Simulation summary

Crystal & Symmetry & Method & Remark & Result & experiment \\
\hline
KAgCO3 & Ibca & HSE06 hybrid DFT & - & calculated least direct gap 3.81 eV; calculated band gap with spin-orbit coupling 3.78 eV & - \\
SrGaSnH & P3m1 & HSE06 hybrid DFT & - & calculated least direct gap 1.21 eV; calculated band gap with spin-orbit coupling 0.74 eV; calculated least direct gap with spin-orbit coupling 1.05 eV & - \\
Li$_2$CuScO$_4$ & I$\bar{4}$m2 & HSE06 hybrid DFT & - & calculated least direct gap 1.85 eV & - \\
α-Sr$_2$VO$_4$ & I4/mmm & HSE06 hybrid DFT & - & calculated least direct gap 2.62 eV & Sr2VO4 (I4/mmm): band gap = 0.2 eV (film, optical conductivity) \\
RuLaO4F & C2/m, monoclinic & HSE06 hybrid DFT & - & calculated least direct gap 2.35 eV & - \\
K$_3$La$_2$TbSe$_6$ & C2/m & HSE06 hybrid DFT & 4f levels left out & calculated least direct gap 3.21 eV & - \\
RbBi$_3$O$_4$I$_2$ & Amm2 & r2SCAN meta-GGA & - & calculated least direct gap 2.56 eV; calculated band gap with spin-orbit coupling 1.59 eV & - \\
YbCN$_2$ & Pnma & HSE06 hybrid DFT & - & calculated least direct gap 2.54 eV; calculated band gap with spin-orbit coupling 1.85 eV; calculated least direct gap with spin-orbit coupling 1.94 eV & - \\
Cd(BF4)I & C2/m & HSE06 hybrid DFT & - & calculated least direct gap 4.37 eV; calculated band gap with spin-orbit coupling 4.06 eV; calculated least direct gap with spin-orbit coupling 4.17 eV & - \\
FrRbAt$_2$O$_6$ & Pm & HSE06 hybrid DFT & - & calculated least direct gap 2.99 eV; calculated band gap with spin-orbit coupling 2.07 eV; calculated least direct gap with spin-orbit coupling 2.07 eV & - \\
K$_2$HfTe$_3$O$_{12}$ & R$\bar{3}$m & HSE06 hybrid DFT & - & calculated least direct gap 3.94 eV; calculated band gap with spin-orbit coupling 3.48 eV; calculated least direct gap with spin-orbit coupling 3.94 eV & - \\
Rb$_3$Y$_2$ScS$_6$ & C2/m & HSE06 hybrid DFT & - & calculated least direct gap 3.54 eV; calculated band gap with spin-orbit coupling 3.06 eV & - \\